When a neutral Mg vacancy defect (Vac_{Mg}) in AgMg2GaTe4 [I-42m] is calculated with r2SCAN+rVV10, the change in total cell magnetization due to one vacancy is 0.00 μ_B.
We ran r2SCAN+rVV10 on the (10-12) surface plane of Mn2GaC MAX phase and found that its γ_surf is 1.9 J/m2.
We ran r2SCAN+rVV10 on muriate of potash and found that its enthalpy of formation is -2.3 eV per atom. Experimentally, it has a formation enthalpy of -436 kJ/mol, or -2.26 eV/atom (NaCl type).
We ran r2SCAN+rVV10 on Rb4CdP2 [R-3m] and found that its net magnetic moment μ is 0.0 μB per atom.
We ran r2SCAN on HfNi6Ge4 [P-6m2] and found that its bulk modulus B0 is 181 GPa.
We ran r2SCAN on Sc3SiC [Pm-3m] and found that its crystallographic density Dx is 3.37 g/cm³, its decomposition energy (negative if stable) is -44 meV per atom, its atomization energy per atom is 5.65 eV per atom and its total density of states (TDOS) at EF is 0.47 per eV per atom.
We ran r2SCAN+rVV10 on the (0 0 1) surface plane of CaTm2Te4 [P2/m] and found that its γ_surf is 0.6 J/m2.
When the (0 0 1) surface plane of Fe5Ir3 [Cmmm] is calculated with r2SCAN, the γ_surf is 2.5 J/m2.
When Cs24Pr7ScO24 [Cm] is calculated with r2SCAN0 (remark: 4f moments left out), the net magnetic moment μ is 0.0 μB per atom.
We ran r2SCAN on Sc11Ga20MoO48 [F222] and found that its enthalpy of formation is -2.6 eV per atom.
We ran r2SCAN on Ag24Mg7ScF48 [P-1] and found that its enthalpy of formation is -2.0 eV per atom.
We ran HSEsol on PbMg8Cd23Se32 [P-42m] and found that its net magnetic moment μ is 0.0 μB per atom.
When Hf3Ni4As4 [Immm] is calculated with r2SCAN+rVV10, the Wulff-averaged surface energy is 1.22 J/m2, the largest {hkl} Wulff area fraction is 55 %, the degree of flatness of the equilibrium particle shape is 1.289, the elongation of the equilibrium crystal shape is 1.03, the sphericity of the Wulff shape is 0.90 and the formation energy E_f of 5 nm NPs is -0.596 eV per atom.
We ran HSE06 on Cd3TeSe2 [Fdd2] and found that its calculated minimum direct band gap is 1.43 eV and its calculated band gap including spin-orbit coupling is 1.24 eV.
We ran r2SCAN on hcp scandium and found that its elastic shear modulus is 37 GPa and its modulus of elasticity is 92 GPa. Experiment gives it a shear modulus of 29.7 GPa (α) and a Young's modulus of 74.4 GPa (CRC handbook value).
When Cd2GeS4 [I-42m] is calculated with a fit to the RPA's screening (on r2SCAN's bands), the inverse screening length is 1.22 Å⁻¹.
When MgHgCd2S4 [I-42m] is calculated with HSE06+D3, the net magnetic moment μ is 0.0 μB per atom.
When KInBr3 [P-3] is calculated with HSE06, the calculated bandgap is 3.3 eV.
When CaV2O6 [C2/m] is calculated with r2SCAN+U, the crystallographic density Dx is 3.10 g/cm³ and the decomposition energy (negative if stable) is -11 meV per atom.
We ran r2SCAN on PtIn [C2/m] and found that its crystallographic density Dx is 13.64 g/cm³, its decomposition energy (negative if stable) is 55 meV per atom, its atomization energy per atom is 4.60 eV per atom and its total density of states (TDOS) at EF is 0.33 per eV per atom.
We ran r2SCAN+rVV10 on LiTlMgSe3 [Cm] and found that its bulk modulus B0 is 37 GPa.
When Zr4BN3 [Cmcm] is calculated with r2SCAN+rVV10, the mean atomic volume is 12 Å³/atom.
When the (0001) surface plane of molybdenum sulfoselenide [P-3m1] is calculated with r2SCAN+rVV10, the IP is 6.0 eV.
We ran r2SCAN on ZrRh2Cd [Fm-3m] and found that its enthalpy of formation is -0.7 eV per atom.